## Ti2MnFe (No. 225)
PBEsol+DMFT results
largest long-lived d-shell local moment in the paramagnetic state: 0.400 μ_B
maximum equal-time d-shell moment: 1.908 μ_B
m*/m_band: 1.387

## γ-Y2Si2O7 (P21/c), Ti substituting for Y, 1 in 8
r²SCAN+D3(BJ) results
total spin magnetic moment of the cell: 1 μ_B
highest spin moment of any atom: 0.789 μ_B

## Zn2PbMnO6 (No. 146)
PBEsol+U results
highest spin moment of any atom: 2.829 μ_B

## Ti2TaBi (No. 123)
DFT (r2SCAN) results
average volume per atom: 19 Å³ per atom

## La5Ag4Sn (P4/mmm), (101) surface, 14.6 Å film
HISS results
mean density of states in a window of roughly ±0.2 eV centred on EF: 0.672 states/eV per atom

## ilmenite-type nickel titanate, gallium on the titanium site, on 1 of 8 sublattice sites
DFT (r2SCAN) results
remark: not the ground state
a: 5.014 angstrom
unit-cell edge length c: 13.67 angstrom
average bond length at the dopant site (6 nearest neighbors): 2.024 angstrom
lattice volume change on a per-atom basis: -0.815 %

## Sr2Ni3, (100)-oriented film, thickness of about 8 Å, with substitution of the outermost Sr by Ba
DFT (r2SCAN) results
remark: doubtful: the cell isn't fully relaxed
workfunction: 2.2 eV

## LaYInGa (No. 216)
MACE-MPA-0 (machine-learned potential) results
E_f: -0.5 eV atom⁻¹

## antifluorite Li2S (Fm-3m), neutral H interstitial, 48-atom cell, S-rich
DFT (LDA) results
remark: doubtful: it includes the strain energy of another functional's geometry
defect formation enthalpy ΔHf: 1.8 eV

## ordered In0.25Al0.75P (No. 115), tin on the aluminum site (site 1 of 2), on 1 of 12 sublattice sites
DFT (r2SCAN) results
a: 3.974 angstrom
unit-cell edge length c: 11.18 angstrom
average bond length at the dopant site (4 nearest neighbors): 2.568 angstrom
lattice volume change on a per-atom basis: 1.506 %

## Sn2PtS4Se2 (Cm)
HSE06+D3 results
average volume per atom: 23 Å³ per atom

## corundum-type vanadium sesquioxide (No. 167), (10-11)-oriented surface, 7.9 Å thick film
hybrid DFT (HSE06) results
highest spin moment of any atom: 1.986 μ_B

## Mg2PtPd3 (Cmmm), (100) surface, 6.0 Å film
r²SCAN+SOC results
remark: doubtful: it includes the strain energy of another functional's geometry
specific surface energy: 1.6 J/m^2

## Ti4IrAu (No. 123)
r²SCAN+SOC results
mean density of states in a window of roughly ±0.2 eV centred on EF: 0.452 states/eV per atom

## MgLa2Ni4Ge3 (No. 115), neutral nickel on the lanthanum site, supercell size: 30 atoms, reference: pure elements
DFT (LDA) results
remark: doubtful: it includes the strain energy of another functional's geometry
defect formation enthalpy ΔHf: 4.3 eV

## monoclinic Cu2SiS3 (Cc), Sn substituting for Si, 1 in 6
DD-RSH-CAM results
calculated largest Eg near the Fermi energy: 2.332 eV
calculated E_LUMO − E_HOMO: 2.332 eV
experimental value: undoped Cu2SiS3 (Cc): band gap = 2.56 eV (powder)